At the GGA-PBEsol level, zinc(II) oxide (#136) (-0.75% [100] uniaxial strain) (remark: without LO-TO splitting) shows a top zone-centre optical mode of 572 1/cm. As measured, ZnO (P63mc) has a highest zone-centre phonon of 552 cm⁻¹ (the silent B1 mode, at 10 K, by inelastic neutron scattering, on a single crystal).

At the optB88-vdW level, HgRh2Ag4Si (#160) shows a V/N of 16.6 Å^3/atom.

At the MACE-MPA-0 (machine-learned potential) level, lithium gallium oxide (#123) shows a V/N of 8.7 Å^3/atom. In experiments on LiGaO2 (Pna21), the volume is 10.75 Å³/atom (diffraction).

At the r²SCAN level, lacunar spinel AlV4S8 (#216) shows a D(E) averaged from about 0.4 eV below to about 0.4 eV above EF of 0.272 states/eV per atom and a highest spin magnetic moment among all atomic sites of 1.277 μB.

According to GGA-PBE, TiZrBa2O6 (#25) has an electron band mass of 0.71 m_0.

According to LDA, O3-type sodium thiochromite (remark: without LO-TO splitting) has a top zone-centre optical mode of 324 1/cm.

At the WC level, a sheet of GeSSe (remark: doubtful) shows a work function Φ of 5.89 eV.

According to GGA-PBEsol, TaYBa2F12 (#21) (+1% [010] uniaxial strain) has an energy difference ΔE with respect to the unstrained lattice of 0.167 meV per atom and a uniaxial stress (tension positive) of 0.362 GPa.

According to GGA-PBE, alpha-Si3N4 (P31c) (+1.6% uniaxial strain along [11-20]) has a lattice parameter a of 7.838 angstrom, a unit cell dimension c of 5.661 angstrom, a volumetric mass density of 3.063 g/cc, an average nearest-neighbour interatomic distance of 1.748 angstrom, a shortest N–neighbor distance in the first coordination shell of 1.739 angstrom and a longest N bond length in the first coordination shell of 1.771 angstrom. Measurements on unstrained Si3N4 (α, P31c) find a density of 3.2 g/cm³ (ceramic, hot pressed). Measurements on unstrained Si3N4 (α, hexagonal, P31c) find a = 7.8 Å.

At the LDA level, rock-salt zinc(II) selenide shows a ΔHf of -0.41 eV per atom. As measured, ZnSe (F-43m) has a formation enthalpy of -163 kJ/mol, or -0.8447 eV/atom (298 K).

At the rVV10+SOC level, GaTh (#166) (remark: doubtful: it relaxed to a cell whose proportions differ from the given one's by over 8%) shows a V/N of 28.5 Å^3/atom. In experiments on GaTh (Pnma), the volume is 25.58 Å³/atom (diffraction).

According to GGA-PBEsol, LiRbS2 (#156) has an electron band mass of 0.72 m_0.

At the r²SCAN level, CsCl-type rubidium bromide (#221) shows a m.p. of 656.9 K. Experimentally, RbBr (cubic, Fm-3m) has a melting point of 682 °C, or 955 K.

According to PBE+D4, Zn3CdTe4 (#156) (+1.5% [0001] uniaxial strain) has a calculated direct band gap of 0.820 eV.

According to PET-MAD-S 1.6 (machine-learned potential), Ge4Si3C (#8) has a V/N of 18.7 Å^3/atom.

According to GGA-PBE, TaBiCd2O6 (#148) (-1% equibiaxial strain in (0001)) (remark: doubtful) has a directional harmonic mean hole mass ⟨1/mh*⟩⁻¹ of 0.703 m_0.